DFT results

With r2SCANh, we obtain for rhombohedral indium monoselenide (under biaxial strain of +1.2% in the (0001) plane) a computed direct band gap of 0.996 eV. Experiment gives unstrained InSe (rhombohedral, R3m) a smallest direct gap of 1.35 eV.
Calculations on Br<sub>3</sub>ClGeNa<sub>2</sub> [No. 71] with GGA-PBEsol yield a computed direct band gap of 0.929 eV.
With HSE, we obtain for NaScAg2Cl6 [R3] (+1.5% biaxial strain in the (0001) plane, other dimensions held) a computed direct band gap of 4.452 eV.
With LDA, we obtain for GaIn<sub>2</sub>N<sub>4</sub>Sc [No. 8] (+2% biaxial strain parallel to (100), zero out-of-plane strain) a computed direct band gap of 1.220 eV.
Calculations on GeO<sub>8</sub>Sn<sub>3</sub> [No. 12] with GGA-PBEsol yield a computed direct band gap of 0.881 eV.
With GW (G0W0 from PBEsol), we obtain for VFeSb [F-43m] (+0.5% uniaxial strain along [001]) a computed direct band gap of 0.949 eV.
Calculations on GeBi4STe6 [P-3m1] with HSE yield a computed direct band gap of 0.778 eV.
With HSE, we obtain for alpha-PbO2-type germania [No. 60] ([010], [100] shear strain component = +4.5%) a computed direct band gap of 3.997 eV. In experiments on unstrained GeO2 (rutile, P42/mnm), the band gap is 4.68 eV (10 K, optical absorption).
Calculations on Ga3TeSe2 [Cm] (+1% biaxial strain in the (001) plane, other dimensions held) with HSE06+D3(BJ) yield a computed direct band gap of 1.423 eV, an E<sub>strain</sub> of 1.324 meV/atom and a mean biaxial stress (tension positive) of 0.800 GPa.
Calculations on Li2ThBr6 [P-31m] with BEEF-vdW yield a computed direct band gap of 3.778 eV.
Calculations on B<sub>2</sub>Ba<sub>2</sub>MgO<sub>6</sub> [No. 166] with TASK yield a computed direct band gap of 6.790 eV.
Calculations on F<sub>2</sub>SeSr<sub>2</sub> [No. 139] with GLLB-SC yield a computed direct band gap of 5.834 eV.
With HSE, we obtain for AlInO<sub>2</sub> [No. 107] (ε_[110] = +1%, uniaxial) a computed direct band gap of 3.434 eV.
With HSE, we obtain for Ca<sub>2</sub>SSe [No. 123] (under biaxial strain of +0.75% in the (001) plane) a computed direct band gap of 3.238 eV.
Calculations on hexagonal perovskite barium nickelate (+1.5% biaxial strain parallel to (10-10), zero out-of-plane strain) with HSE yield a computed direct band gap of 3.191 eV.
With DD-r2SCANH, we obtain for AlGa<sub>2</sub>InP<sub>4</sub> [No. 111] a computed direct band gap of 2.376 eV.